First-principles data

| compound | symmetry | system | measured | method | remark | volume per atom [Å³/atom] |
|---|---|---|---|---|---|---|
| PdPtFe3Mn | #25 | - | - | DFT (PBEsol) | doubtful | 12 |
| SnInLa4Ge4 | #83 | - | - | optPBE-vdW | - | 27 |
| TaNbN2 | Pm | Pm order with 33% unlike pairs | - | SevenNet-0 (machine-learned potential) | - | 12 |
| TaMn4PtC2 | Immm | - | - | hybrid DFT (HSE06) | doubtful: it relaxed to a cell whose proportions differ from the given one's by over 8% | 13 |
| NaTaO3 | Pnma | at 3 GPa | NaTaO3 (Pnma) at ambient pressure: volume 12.54 Å³/atom (diffraction) | PET-OMat-S (machine-learned potential) | - | 13 |
| InCu6Ba2 | #164 | - | - | TM | - | 19 |
| AlIrTcTa | #131 | - | - | DFT (r2SCAN) | - | 15 |
| Cu3WTi4 | #123 | - | - | DFT (PBEsol) | - | 15 |
| NbSrPSe2 | #123 | - | - | LAK | - | 26 |
| TaFeGa5 | P4/mmm | - | - | DFT-LDA | - | 15 |
| Ba4SbTe2Br | #139 | - | - | MS-B86bl | - | 45 |
| Al6Cu3Pt | #156 | - | - | DFT (PBEsol) | - | 15 |